Simulation summary

* Ga5Ca [No. 187]: DFT-PBEsol formation energy -0.02 eV per atom
* InAg2Mg [No. 225]: DFT-PBEsol density of states within about 0.2 eV of the Fermi level 0.205 states/eV per atom, mean Fermi velocity 14.12 10⁵ m/s, Drude plasma energy (mean over directions) 7.624 eV, resistivity times mean free path, ρλ (mean over directions) 11.91 10⁻¹⁶ Ω m²
* NiLa2S4 [No. 139], -2% uniaxial deformation along [001]: MACE-MPA-0 (machine-learned potential) volume 22.5 Å³ per atom
* Al4Sr [No. 139], (110) biaxial strain, ε = +1.5%: PW91 volume 23.0 Å³ per atom
* Ca3AsPO8 [R3m]: LAK (remark: doubtful: it includes the strain energy of another functional's geometry) formation energy -2.84 eV per atom
* Al2GaInSc2N6 [No. 5], pressurized to 16 GPa: DFT-PBE calculated smallest direct gap 2.108 eV
* MoWO6 [No. 35]: DFT-PBE (remark: doubtful) hole mass (harmonic mean over directions) 1.747 m_e
* P, sheet: DFT-PBE mean in-plane Young's modulus of the sheet 51.31 N/m
* NbTaN2 [No. 174], applied [11-20]–[1-100] shear of +0.75%: DFT-PBEsol mean distance to the nearest neighbour 2.073 Å, shortest distance from Nb to its first shell of neighbours 2.040 Å, longest distance from Nb to its first shell of neighbours 2.171 Å
* AlB2N3 [No. 8], (001) biaxial strain, ε = +2.4%: MS2 mean electron effective mass 2.10 electron masses
* Mg4I5Br3, 2D sheet, biaxial in-plane strain ε = +3%: DFT-PBE ionization potential 6.73 eV
* Mo2WZrN4 [No. 10]: LAK density of states within about 0.2 eV of the Fermi level 0.454 states/eV per atom
* NbTa3Li2Ag2O12 [No. 146], (0001) biaxial strain, ε = +0.8%: DFT-PBE calculated band gap 2.08 eV
* C40 VSi2 [P6222]: revTPSS volume 12.4 Å³ per atom [lab value: volume 12.82 Å³/atom (diffraction)]
* tiemannite (mercury selenide): DFT-PBEsol volume 28.8 Å³ per atom [lab value: volume 28.07 Å³/atom (diffraction)]
* HfZrTiSiO8 [I-4m2]: DFT-PBE volume 11.8 Å³ per atom
* Zn2TlNaF6 [No. 25]: DFT-PBEsol (remark: without LO-TO splitting) highest zone-center phonon frequency 470 cm⁻¹
* Al6PAs5 [No. 6], (001) biaxial strain, ε = -3%: DFT-PBEsol mean electron effective mass 0.30 electron masses
* otavite (cadmium carbonate) [No. 167], (0001) biaxial strain, ε = +4.5%: DFT-PBEsol (remark: without LO-TO splitting) highest zone-center phonon frequency 1359 cm⁻¹ [lab value: unstrained CdCO3 (R-3c): highest zone-centre phonon 1393 cm⁻¹ (powder, Raman at ambient conditions)]
* Zr2TaN3 [No. 139], +4.5% uniaxial deformation along [100]: PET-MAD-S 1.6 (machine-learned potential) energy relative to the unstrained cell 17.17 meV/atom, uniaxial stress, positive in tension 10.39 GPa
* PtCu [No. 123], pressurized to 4.5 GPa: DFT-PBE lattice constant a 2.754 Å, lattice constant c 3.591 Å, density 15.76 g/cm³, mean distance to the nearest neighbour 2.649 Å, shortest distance from Pt to its first shell of neighbours 2.649 Å, longest distance from Pt to its first shell of neighbours 2.754 Å [lab value: PtCu (hongshiite, R-3m) at ambient pressure: density 15.75 g/cm³]
* MgHgZn2S4 [P3m1], P3m1 order with 10% unlike pairs: SevenNet-l3i5 (machine-learned potential) volume 22.6 Å³ per atom
* Mo2Nb2S3Se5 [No. 156]: DFT-PBEsol (remark: doubtful) density of states within about 0.4 eV of the Fermi level 0.378 states/eV per atom
* HfTa3O8 [R-3], at 4.5 GPa: DFT (r2SCAN) calculated band gap 0.00 eV